DFT results

[GGA-PBE] Sn2HfPb3O9 (P4/mmm): theoretical direct gap Eg,dir = 2.172 eV
[GGA-PBE] hexagonal Li3P, +1% (11-20) biaxial strain: strain energy Es = 0.875 meV/atom, ⟨σ∥⟩ (tension positive) = 0.962 GPa
[GGA-PBEsol] SnZnHf4 (C2/m), -1.5% (001) biaxial strain: atomic volume = 20.0 Å^3/atom
[r2SCAN+rVV10] ordered Ge2.5Si0.5N4 (R-3m): hole effective mass mh* harmonically averaged over directions = 0.764 mₑ
[GGA-PBE] TaVN2 (P3m1): D(E) averaged from about 0.2 eV below to about 0.2 eV above EF = 0.436 states/eV per atom, average band velocity magnitude at EF = 2.530 10⁵ m/s
[GGA-PBEsol] ordered In0.75Al0.25P (R3m), -1% (0001) biaxial strain (remark: doubtful): static dielectric constant κ = 13.0
[GLLB-SC] cubic SrTiO3 (Pm-3m), +2% biaxial strain in the (110) plane, other dimensions held: theoretical direct gap Eg,dir = 3.944 eV; vs measured: unstrained SrTiO3 (cubic perovskite, Pm-3m): smallest direct gap = 3.77 eV (single crystal, 300 K, spectroscopic ellipsometry)
[GGA-PBE] Fe2MnNi3B6 (Amm2) (remark: doubtful: it includes the strain energy of another functional's geometry): formation energy = -0.36 eV atom⁻¹
[r²SCAN] AlAu (Cmmm): formation energy = -0.27 eV atom⁻¹; vs measured: AlAu (phase not stated): formation enthalpy = -18.5 kcal/mol (298 K)
[GGA-PBEsol] PtNi3GeSi3 (Pm): formation energy = -0.56 eV atom⁻¹
[vdW-DF-cx] TiMo3CN3 (P3m1), -1.6% biaxial strain in the (0001) plane: D(E) averaged from about 0.2 eV below to about 0.2 eV above EF = 0.291 states/eV per atom, strain energy Es = 11.87 meV/atom, ⟨σ∥⟩ (tension positive) = -12.51 GPa
[PET-MAD-S 1.6 (machine-learned potential)] Hg2PbS2Se (P3m1): atomic volume = 30.3 Å^3/atom
[GGA-PBEsol] MnMo (Cmmm): formation energy = 0.12 eV atom⁻¹
[rev-vdW-DF2] Ge4SSe3 (Pmc21), -2% uniaxial strain along [100]: electron effective mass = 0.24 mₑ
[HSE06@PBE] LiBiO3 (R-3c), on the lattice of LiNbO3: theoretical direct gap Eg,dir = 2.566 eV; vs measured: unstrained LiBiO3 (Pccn): optical gap = 1.63 eV (diffuse reflectance)
[GGA-PBE] NbVCSi (R3m), -1.5% (0001) biaxial strain: D(E) averaged from about 0.2 eV below to about 0.2 eV above EF = 0.934 states/eV per atom, average band velocity magnitude at EF = 3.320 10⁵ m/s, strain energy Es = 4.825 meV/atom, ⟨σ∥⟩ (tension positive) = -3.748 GPa
[PET-OMat-S (machine-learned potential)] SnCdMgGeO6 (R3), +3% (0001) biaxial strain: atomic volume = 11.8 Å^3/atom
[MEAM (force field)] CuCo (P-6m2): G_VRH = 63.60 GPa, E_VRH = 172.3 GPa, elastic stiffness constant C11 = 297.4 GPa, elastic stiffness constant C12 = 152.3 GPa, elastic stiffness constant C13 = 146.6 GPa, elastic stiffness constant C33 = 287.8 GPa
[PET-OMat-S (machine-learned potential)] Ni3CoFe4 (I4/mmm): formation energy = -0.03 eV atom⁻¹
[LDA] SnSi2 (P3m1) (remark: doubtful): D(E) averaged from about 0.4 eV below to about 0.4 eV above EF = 0.146 states/eV per atom
[r²SCAN] SnTiBa2O6 (P4/mmm): formation energy = -2.98 eV atom⁻¹
[GGA-PBE] SnPb2O4 (P42/mbc): theoretical direct gap Eg,dir = 2.148 eV
[GGA-PBE] InGa3As2Sb2 (Pm): a-axis length = 7.490 Å, unit-cell parameter b = 4.305 Å, c = 7.499 Å, density = 5.226 g/cm³, average nearest-neighbor distance = 2.592 Å, lattice parameter β (conventional cell) = 109.5 deg
[GGA-PBEsol] Zn2SbTaAs4 (Pmm2): lowest zone-center optical phonon frequency (negative if imaginary) = 16.18 1/cm
[GGA-PBEsol] gamma-Ni2SiO4, +2.4% (111) biaxial strain: a-axis length = 8.090 Å, density = 5.263 g/cm³, average nearest-neighbor distance = 1.782 Å, shortest Si–neighbor distance in the first coordination shell = 1.672 Å, longest Si bond length in the first coordination shell = 1.677 Å, strain along the (111) plane normal = -2.299 %; vs measured: unstrained Ni2SiO4 (spinel, Fd-3m): density = 5.35 g/cm³ (298 K, X-ray); unstrained Ni2SiO4 (γ (spinel), Fd-3m): a = 8.043 Å (296 K, X-ray diffraction)
[PET-OMAD-S (machine-learned potential)] WTiO4 (Cmmm), -1.5% biaxial strain in the (001) plane: atomic volume = 10.6 Å^3/atom
[GGA-PBE] Sr2HfNbO6 (P4/mmm) (remark: without LO-TO splitting): top zone-centre optical mode = 761 1/cm
[GGA-PBE] Ga4PAs2Sb (Cm): a-axis length = 13.61 Å, unit-cell parameter b = 4.106 Å, c = 7.114 Å, density = 4.934 g/cm³, average nearest-neighbor distance = 2.459 Å, lattice parameter β (conventional cell) = 100.0 deg
[GGA-PBEsol] PbZnCu2S4 (I-42m): formation energy = -0.39 eV atom⁻¹
[GGA-PBE] AsSbSTe2, sheet (remark: doubtful): ionisation energy = 5.87 eV
[PBE+D3(BJ)] In2SbBi (P4mm), ε_[100] = +2.25%, uniaxial: c = 4.757 Å, density = 8.161 g/cm³, average nearest-neighbor distance = 3.055 Å, shortest Sb–neighbor distance in the first coordination shell = 3.037 Å, longest Sb bond length in the first coordination shell = 3.052 Å, mean transverse strain ε_trans = -0.862 %
[r²SCAN] Cd4CCl4 (I4/mmm): hole effective mass mh* harmonically averaged over directions = 1.423 mₑ